* SmThGe2 in Cmcm: GGA-PBEsol (remark: 4f levels left out) theoretical energy gap 0.00 eV
* Ca2PdAu in Fm-3m: r²SCAN modulus of rigidity 24 GPa, Young's modulus 63 GPa
* Ag7Bi8As9 in Pm: r2SCAN+rVV10 average volume per atom 24.3 Å^3/atom
* ThCr2Si2-type BaPd2As2: r²SCAN E_f -0.83 eV per atom
* CaCu4Sn in F-43m, face: (1 0 0): a learned potential, on slabs that it relaxed and DFT didn't average surface energy of the equilibrium crystal shape from slabs relaxed with a machine-learned potential rather than DFT 1.39 J/m2, relative area of the predominant {hkl} family on the equilibrium crystal shape (ECS), from MLIP-optimized slabs without DFT reoptimization 59 %, flatness of the equilibrium crystal shape from slabs relaxed with a machine-learning potential rather than DFT 1, elongation of the Wulff polyhedron based on surface slabs relaxed by a machine-learned force field instead of DFT 1, ECS sphericity from MLFF-relaxed slabs without DFT relaxation 0.98, Wulff area fraction of {100} from slabs relaxed with a machine-learned potential and not with DFT 6 %
* PbLu2S4 in Pnma, no spin: r2SCAN+rVV10 E_f -1.83 eV per atom
* ScNbCoAl3 in P63mc: r²SCAN highest magnetic moment on any atom 1.20 μ_B, magnetic polarization J 0.36 T, absolute spin polarisation at the Fermi level 18 %, energy gain of the FM state over the most stable alternative spin configuration 24 meV per magnetic atom
* Si39BC39As in P1: r²SCAN decomposition energy ΔEd (compound minus competing phases) 32 meV/atom
* Cs20ReAs3S16F8 in Amm2: r²SCAN (remark: the magnetic order is undecided) magnetization M 0.04 μ_B/atom
* ErPt in Cmcm: r²SCAN theoretical density 14.15 g/cm^3, decomposition energy ΔEd (compound minus competing phases) 10 meV/atom, density of states at the Fermi energy 0.61 per eV per atom
* (112)-oriented TaPd2 surface in I4/mmm: r²SCAN electron work function 3.90 eV
* (20-1)-oriented Ti8TaW11N20 surface in Pm: r²SCAN γ_surf 2.76 J/m2
* NaSn30MoSe32 in Cm: r2SCAN+rVV10 E_f -0.47 eV per atom
* Ni3CrMo2O12 in P-1: r2SCAN+D4 E_f -1.80 eV per atom
* MnHfO3 in R-3: r²SCAN magnetization M 0.00 μ_B/atom
* T2-MgAl2C2 in P-3m1: r2SCAN+rVV10 theoretical density 2.99 g/cm^3, decomposition energy ΔEd (compound minus competing phases) -40 meV/atom, atomization energy per atom 5.14 eV per atom
* Tm2O2(CN2) in P-3m1, (10-11) surface: band alignment in G0W0 (on r2SCAN's bands) (remark: 4f levels left out) ionisation potential of the most stable crystal face from one-shot GW 7.41 eV, depth of the G0W0 conduction band minimum below the vacuum level at the most stable surface 1.31 eV
* (116)-oriented YFeNiSi2 surface in I-4m2: r²SCAN γ_surf 1.74 J/m2
* NiMoPS2 in P3m1: r²SCAN theoretical density 5.01 g/cm^3, decomposition energy ΔEd (compound minus competing phases) 208 meV/atom, atomization energy per atom 4.49 eV per atom, density of states at the Fermi energy 0.62 per eV per atom
* La2Te2S in Cmc21: r2SCANh magnetization M 0.00 μ_B/atom
* Hf6ON2 in P-31m: r²SCAN average volume per atom 15.3 Å^3/atom
* Y2OS2 in Pnma: r²SCAN average volume per atom 19.5 Å^3/atom [observed: Y2OS2 (P21/c): volume = 19.20 Å³/atom (293 K, diffraction)]
* Ca2Al2SiO7 in P212121: r²SCAN bulk modulus K 109 GPa [observed: Ca2Al2SiO7 (alloy, P-421m): bulk modulus = 106.1 GPa (synchrotron X-ray diffraction)]
* SiC in P-3m1: G0W0@r2SCAN theoretical G₀W₀ gap 1.54 eV [observed: SiC (6H, P63mc): band gap = 2.9 eV (300 K, indirect)]
* WNi6Sb in P21/m, (001) surface, slab: large: r²SCAN E_ads(H) from r2SCAN -0.76 eV, E_ads(Cl) from r2SCAN -1.22 eV, E_ads(H) − E_ads(Cl) (r2SCAN) 0.45 eV
* Li5Nb8O16 in P-3m1: r²SCAN (remark: the magnetic order is undecided) highest magnetic moment on any atom 0.09 μ_B, magnetic polarization J 0.04 T, absolute spin polarisation at the Fermi level 22 %
* (010)-oriented CrB-type YGe surface: r²SCAN r2SCAN E_ads(H2, molecular) -0.16 eV
* CuHgPS4 in Pna21: r²SCAN theoretical energy gap 1.09 eV
* MgHgTe2 in R3m, temperature: 300: r2SCAN+rVV10 maximum directional lattice thermal conductivity at 300 K from the Boltzmann transport equation with r2SCAN 1.76 W/mK, mean κ_lat at 300 K with no phonon–isotope scattering (r2SCAN phonon BTE) 1.53 W/mK, four-phonon contribution to the total scattering rate of heat-carrying phonons at 300 K (BTE, r2SCAN) 33.9 %, Λ50 at 300 K (phonon BTE, r2SCAN) 16.1 nm, lattice thermal conductivity along the a axis at 300 K from the Boltzmann transport equation with r2SCAN 1.76 W/mK, κph(300 K) parallel to b from the Peierls–Boltzmann equation at the r²SCAN level 1.76 W/mK
* Hf3TaMo4C8 in P63/mmc: r²SCAN theoretical density 11.24 g/cm^3, decomposition energy ΔEd (compound minus competing phases) 35 meV/atom, atomization energy per atom 7.46 eV per atom, density of states at the Fermi energy 0.18 per eV per atom
* Ti6Si8TeS in Imm2: r²SCAN magnetization M 0.00 μ_B/atom
* NdOBr in P4/nmm: r2SCAN+rVV10 average volume per atom 20.4 Å^3/atom [observed: volume = 20.49 Å³/atom (diffraction)]